Simulation summary

Task: estimate the HSE12s result for Nb2VMo (space group P4/mmm, #123).
Answer: atomic volume 16 Å³ per atom

Q: What does r2SCAN-L give for MnRu2Sb (space group Fm-3m, #225)?
A: The atomic volume is 15 Å³ per atom.

Q: What does MACE-MPA-0 (machine-learned potential) give for CdHgSSe (space group P3m1) (-2.4% biaxial strain in the (0001) plane)?
A: The atomic volume is 28 Å³ per atom.

Measurements on unstrained VO2 (Pnma) find a volume of 11.21 Å³/atom (diffraction).
Q: What does GGA-PBEsol give for paramontroseite VO2 (+1% uniaxial strain along [001])?
A: The atomic volume is 10 Å³ per atom.

Q: What does GGA-PBEsol give for Ni2MnGa (space group I4/mmm, #139) (at 15 GPa)?
A: The atomic volume is 11 Å³ per atom.

Q: What does MACE-MPA-0 (machine-learned potential) give for Cs2NpBr6 (space group Fm-3m, #225) (remark: not the ground state)?
A: The atomic volume is 41 Å³ per atom.

Q: What does r2SCAN+D3(BJ) give for Sn2Pt3S5Se5 (space group P3m1, #156)?
A: The atomic volume is 22 Å³ per atom.

Task: estimate the CHGNet 0.3.0 (machine-learned potential) result for Co4CuAl5 (space group R-3m, #166).
Answer: atomic volume 12 Å³ per atom

When C5BCl2MnO5 (Fdd2) at ambient pressure is measured, the volume is 17.30 Å³/atom (173 K, diffraction).
Task: estimate the HSE06+D3 result for C5BCl2MnO5 (space group Fdd2, #43) (at 3 GPa).
Answer: atomic volume 15 Å³ per atom

Task: estimate the HSE result for TiIrRhGa (space group I-4m2).
Answer: atomic volume 14 Å³ per atom

When unstrained AlAs (F-43m) is measured, the volume is 22.67 Å³/atom (diffraction).
Q: What does GGA-PBEsol give for AlAs (-1% biaxial strain in the (001) plane)?
A: The atomic volume is 23 Å³ per atom.

Task: estimate the r²SCAN result for Mg4FeSTe4 (space group I-4, #82).
Answer: atomic volume 30 Å³ per atom

Task: estimate the LC-ωPBE result for Na2Li2SrP2 (space group R-3m, #166).
Answer: atomic volume 20 Å³ per atom

Q: What does r2SCAN+D3(BJ) give for HSbTe2 (space group C2/m, #12)?
A: The atomic volume is 29 Å³ per atom.

Task: estimate the GGA-PBEsol result for MgCu2SiSSe3 (space group Cm, #8) (-0.8% biaxial strain in the (001) plane).
Answer: atomic volume 21 Å³ per atom

Q: What does HSE06+D3 give for H6SeSBr2 (space group R3m, #160) (-0.5% biaxial strain in the (0001) plane)?
A: The atomic volume is 17 Å³ per atom.

Task: estimate the GGA-PBEsol result for HfZr2CrC4 (space group P-1, #2) (P-1 order).
Answer: atomic volume 12 Å³ per atom

Task: estimate the rev-vdW-DF2 result for AuGaSSe (space group P3m1, #156).
Answer: atomic volume 22 Å³ per atom

Q: What does BEEF-vdW give for CaMg6Pr (space group P-6m2, #187)?
A: The atomic volume is 27 Å³ per atom.

Task: estimate the GGA-PBEsol result for Zr2WRu3Si3 (space group Amm2, #38) (-3% biaxial strain in the (001) plane).
Answer: atomic volume 14 Å³ per atom

Task: estimate the SevenNet-l3i5 (machine-learned potential) result for Cs2LiFeCl6 (space group Fm-3m) (remark: not the ground state).
Answer: atomic volume 27 Å³ per atom

Task: estimate the PET-OMat-S (machine-learned potential) result for NiCuAl2 (space group P4/mmm, #123).
Answer: atomic volume 13 Å³ per atom

When GeSe (Pnma) at ambient pressure is measured, the volume is 22.57 Å³/atom (diffraction).
Task: estimate the rev-vdW-DF2 result for GeSe (space group P6_3/mmc, #194) (at 2 GPa).
Answer: atomic volume 22 Å³ per atom

Task: estimate the r²SCAN result for RuCo4NiGa2 (space group R-3m).
Answer: atomic volume 12 Å³ per atom